With HSE06, we obtain for Ag5Li (space group Pmmm) a theoretical band gap of 0.00 eV. With PBEsol+D3(BJ), we obtain for RbAu3S2 (space group P-3m1) (remark: doubtful: it relaxed to a cell whose proportions differ from the given one's by over 8%) a theoretical band gap of 1.15 eV. Calculations on barium metaphosphate (BaP2O6) (space group P-31m) (fixed RaP2O6 cell) with DSH yield a theoretical band gap of 7.99 eV. With HSE06, we obtain for Ca3In6Bi2Sb (space group C2/m) a theoretical band gap of 0.00 eV. Calculations on RbBa2TaO5 (space group Immm) with HSE06 yield a theoretical band gap of 4.80 eV. Calculations on Sc3Y2GaN6 (space group P-6m2) with HSE06 yield a theoretical band gap of 2.25 eV. With HISS, we obtain for CaC2-type lanthanum carbide a theoretical band gap of 0.00 eV. In the lab, it shows a band gap of 0 eV (a metal, no gap). Calculations on ZrRuFeGe (space group F-43m) with HSE06 yield a theoretical band gap of 1.40 eV.